Computed values

At the PBEsol+D3 level, C6H8N2Se2 in P21/c shows a mean atomic volume of 11 Å3/atom.
At the TASK level, tetragonal Fe₂TiSr₃O₉ in #123 (-0.8% uniaxial strain along [110]) shows a net magnetic moment μ of 0.5 μ_B/atom.
According to vdW-DF2, cubic Au₇Ir in #225 has a density of electronic states g(E) within roughly 0.2 eV on either side of the Fermi level of 0.572 states/eV per atom, a G_VRH of 14.86 GPa, a modulus of elasticity (Hill average) of 42.60 GPa, a second-order elastic constant C11 of 115.0 GPa, a second-order elastic constant C12 of 102.0 GPa and a second-order elastic constant C44 of 25.56 GPa.
At the DFT (PBEsol) level, Ca3V2O8 in C2/m (-2.25% uniaxial strain along [010]) (remark: doubtful) shows a hole effective mass (harmonic mean over directions) of 2.341 mₑ.
According to r2SCAN meta-GGA, trigonal Al₆OsReU₄ in #164 (+4.5% uniaxial strain along [0001]) (remark: doubtful) has a mean atomic volume of 19 Å3/atom.
At the r2SCAN meta-GGA level, Hf2PdC in Cmcm shows a density of electronic states g(E) within roughly 0.2 eV on either side of the Fermi level of 0.518 states/eV per atom.
According to DFT (PBEsol), Ir7Ni5 in Pmm2 has a ρ of 17.87 g/cm³, an average nearest-neighbor distance of 2.555 Å, an a of 2.668 Å, a unit-cell edge length b of 7.895 Å, a c lattice constant of 7.232 Å and an average Ir-site bond length (12 nearest neighbors) of 2.632 Å.
At the DFT (PBEsol) level, orthorhombic Pt₃Rb₂S₄ in #69 (-3% biaxial strain in the (001) plane, other dimensions held) shows an average nearest-neighbor distance of 2.577 Å, a smallest first-neighbour distance of rubidium of 3.434 Å and a longest center-to-vertex distance in the Rb coordination polyhedron of 4.461 Å.
According to r2SCAN+D3(BJ), Sb8Se5STe6 in Cm (+3% uniaxial strain along [100]) has a conduction-band effective mass of 0.14 mₑ.
Experiment gives NiSrF6 (R-3m) a volume of 12.02 Å³/atom (diffraction). At the r2SCAN meta-GGA level, rhombohedral NiSrF₆ in #148 shows a mean atomic volume of 13 Å3/atom.
At the r2SCAN0 level, trigonal Hg₃Cd₃Se₅Te in #156 shows a calculated VBM–CBM gap of 0.7 eV.
According to rVV10, triclinic Sn₆H₁₆O₄P₂ in #2 (-0.75% biaxial strain in the (100) plane) (remark: doubtful: it relaxed to a cell whose proportions differ from the given one's by over 8%) has a conduction-band effective mass of 0.50 mₑ.
At the DFT (PBEsol) level, rhombohedral InBN₂ in #160 (on the lattice of GaBN2) (remark: without LO-TO splitting) shows an ω_max(Γ) of 1411 1/cm.
According to PET-OMat-S (machine-learned potential), rhombohedral AlCu₃Ni₃Ir in #160 has a second-order elastic constant C11 of 304.9 GPa, a second-order elastic constant C12 of 144.5 GPa, a second-order elastic constant C13 of 97.74 GPa, a second-order elastic constant C33 of 340.2 GPa and a second-order elastic constant C44 of 33.38 GPa.
According to DFT (PBEsol), tetragonal V₂FeSi₂ in #127 has a density of electronic states g(E) within roughly 0.2 eV on either side of the Fermi level of 0.711 states/eV per atom, a spin polarisation near the Fermi level of -22.38 % and a highest spin magnetic moment among all atomic sites of 1.195 μB.
At the HSE06 hybrid DFT level, hexagonal GaScHf₄N₂ in #187 (+2% uniaxial strain along [1-100]) shows a density of electronic states g(E) within roughly 0.2 eV on either side of the Fermi level of 0.303 states/eV per atom.
According to rev-vdW-DF2, Zr2TiS6 in P-31m (P-31m order with 33% unlike pairs) has an energy per atom referenced to the P3̄1m-ordered phase with 67% unlike pairs of 3.198 meV per atom.
According to AM05, tetragonal Sr₃BaS₄ in #123 has a minimum optical phonon frequency ω_min at the Γ point (imaginary modes negative) of 51.69 1/cm.
According to r2SCAN meta-GGA, tetragonal NpSbTe in #129 has a formation energy of -1.1 eV atom⁻¹.
At the EAM (force field) level, monoclinic Cu₅AgNi₂ in #12 (+1% uniaxial strain along [001]) shows a mean atomic volume of 13 Å3/atom.
At the DFT (PBEsol) level, monoclinic CuSc₄SeS₂ in #10 (on the lattice of Y4CuSeS2) shows a calculated VBM–CBM gap of 0.0 eV.
According to r2SCAN meta-GGA, monoclinic Pt₆Sr₂Si in #12 (+3% uniaxial strain along [100]) has a longest center-to-vertex distance in the Pt coordination polyhedron of 3.178 Å and an average transverse strain of -0.908 %.
At the r2SCAN meta-GGA level, orthorhombic GaCdTiMg in #47 shows a formation energy of -0.2 eV atom⁻¹.
According to MACE-MPA-0 (machine-learned potential), orthorhombic Hf₂TiWVN₅ in #44 has a mean atomic volume of 11 Å3/atom.